First-principles data

## Co2Si2Sm [#139], (103) slab, no spin
DFT-PBEsol results
specific surface energy: 1.92 J m⁻²

## ReTiW2 [#216]
DFT-r2SCAN results
net magnetic moment μ: 0.00 μB per atom

## ordered Mg3Sc0.125Al1.875N4 [#1]
r²SCANh results
formation enthalpy: -1.15 eV/atom

## AgClSb2Te3 [#11]
r²SCAN+rVV10 results
crystallographic density Dx: 6.31 g/cm^3
energy relative to competing phases: 27 meV atom⁻¹
cohesive energy per atom: 2.79 eV/atom

## CaHf(BO3)2 [R-3]
a fit to the RPA's screening (on r²SCAN's bands) results
inverse range of the dielectric screening: 1.45 Å⁻¹

## BeHf6N4 [R-3m]
DFT-r2SCAN results
net magnetic moment μ: 0.00 μB per atom

## As4CdIn4Se [#160], interstitial hydrogen atom (H_i)
a hydrogen-like model (on r²SCAN+rVV10's band mass) results
remark: a hydrogen-like estimate
distance of the deepest charge transition level from the closer band edge: 0.00 eV
position of the defect's donor level below E_CBM: 0.00 eV

## MgHgZn2S4 [I-42m], (001) surface
DFT-r2SCAN results
specific surface energy: 0.69 J m⁻²

## MgZn3O4 [Pmc21], (010) surface
RPBE results
remark: on (010), next to O and Zn
Ea(H2(g) dissociative adsorption, RPBE): 0.361 eV
RPBE energy of the H2 dissociation transition state relative to the gas-phase molecule and clean surface: 0.36 eV
RPBE energy of H2 fragments coadsorbed on neighboring sites: -0.17 eV

## GaHo3S6 [#36]
DD-r²SCANH results
remark: 4f levels left out
computed band-gap energy: 3.48 eV
expt.: band gap 3.03 eV (powder, optical absorption edge)

## η-Fe5Si3
r²SCAN+rVV10 results
largest atom-resolved magnetic moment: 2.44 μ_B
magnetization: 0.00 T
magnitude of the spin polarization at the Fermi level: 0.00 %
ferromagnetic stabilization energy relative to the lowest competing magnetic order: -10 meV per magnetic atom
expt.: ordered moment 1.05 μB (D8_8 (Mn5Si3 type), for Fe, 0 K, 4d site), saturation magnetisation 0.75 T

## O3SiTi [#12]
r²SCAN+U+rVV10 results
remark: the magnetic order is undecided
net magnetic moment μ: 0.00 μB per atom